Ba$_{3}$O$_{5}$Si (I4/mcm), bismuth on the barium site (10-fold site), substitution level 1/12 by HSEsol (remark: doubtful: differences from other cells or methods may come from unequal k-meshes, smearings or other settings) → largest single-site spin moment (m$_{max}$) 0.146 μB
Hf2VSnS8 (P2/m), sheet, 2 layers by HISS → largest single-site spin moment (m$_{max}$) 1.086 μB
CrO$_{4}$Pd (I4$_{1}$md) by HSE06 hybrid DFT → largest single-site spin moment (m$_{max}$) 1.862 μB
Cs$_{4}$O$_{4}$Rh (C2/m) by DFT (PBEsol) → largest single-site spin moment (m$_{max}$) 1.527 μB, median energy of optical excitations 5.397 eV
BrI$_{2}$La, sulfur on the bromine site in a sheet, substitution level 1/8 by SCAN+rVV10 (remark: doubtful: differences from other cells or methods may come from unequal k-meshes, smearings or other settings) → largest single-site spin moment (m$_{max}$) 0.475 μB
K2NaCrH6 (Fm-3m) by r2SCAN meta-GGA → largest single-site spin moment (m$_{max}$) 3.024 μB
Mg$_{6}$S$_{8}$Zr (I4/mmm), antimony on the sulfur site (6-fold site), substitution level 1/16 by HLE16 → largest single-site spin moment (m$_{max}$) 0.328 μB
K$_{2}$O$_{4}$OsRb (I$\bar{4}$m2) by LDA+SOC → largest single-site spin moment (m$_{max}$) 0.510 μB, largest magnitude of the atomic orbital moment μ$_{L}$ 0.060 μB
NdS$_{2}$Tl (R$\bar{3}$m) by DFT (PBEsol) → largest single-site spin moment (m$_{max}$) 2.887 μB
Cl$_{5}$Cs$_{3}$Mn (I4/mcm) by DFT (PBEsol) → largest single-site spin moment (m$_{max}$) 4.205 μB
CoF$_{8}$Mg$_{3}$ (C2/m) by DFT (PBEsol) → largest single-site spin moment (m$_{max}$) 2.558 μB
BaCoO$_{6}$Os(11$\bar{2}$0) surface (P312), thickness t = 10.2 Å by DFT (PBEsol) → largest single-site spin moment (m$_{max}$) 2.127 μB
Ba2NiTe4O10Cl2 (P-1) by N12 → largest single-site spin moment (m$_{max}$) 1.466 μB
Ba$_{2}$InO$_{6}$Ru (Fm$\bar{3}$m) by TM (remark: not the ground state) → largest single-site spin moment (m$_{max}$) 1.922 μB
Ca$_{3}$InN$_{3}$ (Cmcm), neutral nitrogen interstitial, periodic cell with 28 atoms by AM05 (remark: doubtful: the result may have an error that comes from the set-up or the analysis) → largest single-site spin moment (m$_{max}$) 0.169 μB
CrNa$_{2}$O$_{4}$Sc (P2/m) by DFT-LDA → largest single-site spin moment (m$_{max}$) 2.975 μB
Cl$_{2}$H$_{4}$O$_{2}$V (C2/m) by PBEsol+U (remark: not the ground state) → largest single-site spin moment (m$_{max}$) 2.805 μB
alpha-Cu$_{2}$O$_{7}$V$_{2}$(010) surface, thickness t = 15.2 Å by DFT (PBEsol) (remark: not the ground state) → largest single-site spin moment (m$_{max}$) 0.567 μB
alpha-O$_{4}$TeV(001) surface, thickness t = 18.1 Å by HSE06 hybrid DFT → largest single-site spin moment (m$_{max}$) 0.818 μB
Ni2PtF8 (C2/m) by HSE06 hybrid DFT (remark: not the ground state) → largest single-site spin moment (m$_{max}$) 1.800 μB
wolframite NiO$_{4}$W by r2SCAN meta-GGA → largest single-site spin moment (m$_{max}$) 1.671 μB; vs measured: ordered moment = 2.25 μB (for Ni, by neutron diffraction, on a single crystal)
MnS$_{2}$Zr$_{6}$ (P31m), neutral argon interstitial, periodic cell with 27 atoms by HISS → largest single-site spin moment (m$_{max}$) 3.437 μB
AuCoNa$_{4}$O$_{5}$ (Cmcm) by optB88-vdW → largest single-site spin moment (m$_{max}$) 2.786 μB
Ca2CuF8 (C2/m), (100) surface, 8.9 Å film by r2SCAN meta-GGA → largest single-site spin moment (m$_{max}$) 0.591 μB